Within DFT (r2SCAN), W₂Ni in Fm-3m (remark: without LO-TO splitting) is found to have a highest optical phonon frequency at Γ of 181 cm^-1.
A 2D slab of TiSeTe was studied in DFT (PBEsol), where its N(E) within ~0.2 eV of EF equals 0.435 states/eV per atom.
Within HSEsol, cubic SrRuO₃ in Pm-3m is found to have a maximum local spin moment of 1.537 Bohr magnetons. In the lab, SrRuO3 (perovskite, Pnma) shows an ordered moment of 1.4 μB (for Ru, neutron diffraction).
GaBi in P6₃/mmc was studied in DFT (PBEsol), where its formation enthalpy equals 0.11 eV/atom.
Within PBEsol0, příbramite (CuSbSe2) in Pnma (+2.4% biaxial strain in the (010) plane) is found to have a calculated E_gap of 1.75 eV. Experimentally, CuSbSe2 (Pnma) has an optical gap of 1.04 eV (taken as an indirect gap, at an unstated temperature, by diffuse reflectance, on a powder).
Within rSCAN, ordered FeSe₀.₅Te₀.₅ in P3m1 is found to have a N(E) within ~0.2 eV of EF of 0.875 states/eV per atom, an average band velocity magnitude at EF of 1.583 10⁵ m/s and a maximum local spin moment of 3.116 Bohr magnetons.
Within HSE06@PBE, a 2D slab of GaTe is found to have an electron affinity χ of 3.52 eV.
Within DFT (PBEsol), Ga5AlP6 in C222 (remark: without LO-TO splitting) is found to have a highest optical phonon frequency at Γ of 441 cm^-1.
RhCo in R-3m was studied in SevenNet-l3i5 (machine-learned potential), where its cell volume per atom equals 12.5 Å³/atom.
Within DFT (PBEsol), CuMnSeTe in Cm is found to have a formation enthalpy of -0.12 eV/atom.
Within vdW-DF-cx, TiGe in F-43m is found to have a cell volume per atom of 24.5 Å³/atom.
P in Cmce (under 0.5 GPa) was studied in r2SCAN+D3(BJ) (remark: doubtful: it relaxed to a cell whose proportions differ from the given one's by over 8%), where its calculated E_gap equals 0.00 eV. As measured, P (black phosphorus (orthorhombic), Cmce) at ambient pressure has a band gap of 0.33 eV (4.4 K, scanning tunneling spectroscopy).
LaAgTa2O7 in I-4m2 (-2% uniaxial strain along [110]) was studied in DFT (PBEsol), where its cell volume per atom equals 14.4 Å³/atom.
Within DFT (PBEsol), klockmannite CuSe in P63/mmc is found to have a formation enthalpy of -0.11 eV/atom. Experiment gives it a formation enthalpy of -39.6 kJ/mol (at 298 K, by calorimetry).
Within hybrid DFT (HSE06), a sheet of WMo3O12 is found to have a calculated minimum vertical band gap of 1.991 eV.
MgY₄ScOs₂ in R-3m was studied in optB88-vdW, where its N(E) within ~0.2 eV of EF equals 0.834 states/eV per atom.